Simulation summary

[vdW-DF] Mg1 Pb2 S1 Se2 in #44: cell volume per atom = 27.7 Å^3/atom
[GGA-PBEsol] AcSBr in P4/nmm, +2.4% uniaxial strain along [001] (remark: without LO-TO splitting): highest Γ-point phonon frequency = 253 cm^-1
[SevenNet-l3i5+D3(BJ) (machine-learned potential)] In1 Na1 O4 Sn1 in #82 (remark: without LO-TO splitting): highest Γ-point phonon frequency = 694 cm^-1
[HSE] L10 NiFe in P4/mmm, +3% uniaxial strain along [100]: magnetic moment = 2.07 μB/atom [experiment: unstrained Fe0.5Ni0.5 (alloy, Fm-3m): saturation moment per atom = 1.65 μB (magnetisation)]
[LDA] Al9 Nb2 Ti1 in #69: cell volume per atom = 15.2 Å^3/atom
[HSE] BaZrV2O8 in P-3m1 (remark: without LO-TO splitting): highest Γ-point phonon frequency = 1004 cm^-1
[MS1] Ga3 Ir1 Rh2 in #123: ΔE_f = -0.64 eV atom⁻¹
[GGA-PBEsol] Al1 Hf1 Ir1 Ru1 in #216: ΔE_f = -0.95 eV atom⁻¹
[r²SCAN] Mo3 Rh1 in #71: density = 10.64 g/cc, average nearest-neighbor distance = 2.632 Å, a = 3.253 Å, b-axis length = 4.377 Å, unit cell dimension c = 8.564 Å, average Rh-site bond length (14 nearest neighbors) = 2.890 Å
[GGA-PBEsol] ordered CaIn1.5Ga0.5Te4 in #6: computed minimum direct energy gap = 1.002 eV
[HSE] 2H-MoTe2, +2% uniaxial strain along [0001], other dimensions held: computed band gap = 1.28 eV [experiment: unstrained MoTe2 (2H, P63/mmc): band gap = 0.88 eV (300 K, infrared measurement at ambient conditions)]
[PBEsol+D3(BJ)] Mg1 Sn8 in #139, on the lattice of MgIn8 (remark: doubtful): electronic DOS in a window of about ±0.2 eV centered on the Fermi energy = 0.509 states/eV per atom